- RaMgAsH (P3m1): r2SCAN lattice constant a 4.558 Å, lattice constant c 5.335 Å, density 5.644 g/cm³, mean distance to the nearest neighbour 2.291 Å
- Cu2HgGeSe2Te2 (C2): r2SCAN lattice constant a 12.91 Å, lattice constant b 5.997 Å, lattice constant c 5.985 Å, density 6.525 g/cm³, mean distance to the nearest neighbour 2.493 Å, β of the conventional cell 116.7 °
- HfSnSe4 (P-1): r²SCAN+D3(BJ) lattice constant a 3.777 Å, lattice constant b 6.634 Å, lattice constant c 6.644 Å, density 6.454 g/cm³, mean distance to the nearest neighbour 2.678 Å
- C18H14O2Se2 (P-1), biaxially strained by +1.5% in the (010) plane: r²SCAN+D3(BJ) lattice constant a 3.918 Å, lattice constant b 9.998 Å, lattice constant c 10.95 Å, density 1.780 g/cm³, mean distance to the nearest neighbour 1.174 Å, shortest distance from C to its first shell of neighbours 1.083 Å
- La2Pt2Pd4B (I4/mmm), biaxially strained by -1% in the (001) plane: r2SCAN lattice constant a 6.008 Å, lattice constant c 8.673 Å, density 11.72 g/cm³, mean distance to the nearest neighbour 2.366 Å, shortest distance from La to its first shell of neighbours 3.004 Å, longest distance from La to its first shell of neighbours 3.037 Å
- LiFeSn2O6 (R3), spins parallel: PBEsol lattice constant a 5.227 Å, lattice constant c 14.06 Å, density 5.932 g/cm³, mean distance to the nearest neighbour 1.980 Å
- wadsleyite (magnesium orthosilicate): HSE06 lattice constant a 5.697 Å, lattice constant b 11.43 Å, lattice constant c 8.251 Å, density 3.479 g/cm³, mean distance to the nearest neighbour 1.779 Å [experimental value: a = 5.698, b = 11.438, c = 8.257 Å (diffraction, on the paper's own axes), density 3.474 g/cm³ (wadsleyite (beta), anhydrous)]
- VFeCoAg (Pmmm): PBEsol (remark: doubtful) lattice constant a 3.446 Å, lattice constant b 3.743 Å, lattice constant c 3.835 Å, density 9.185 g/cm³, mean distance to the nearest neighbour 2.544 Å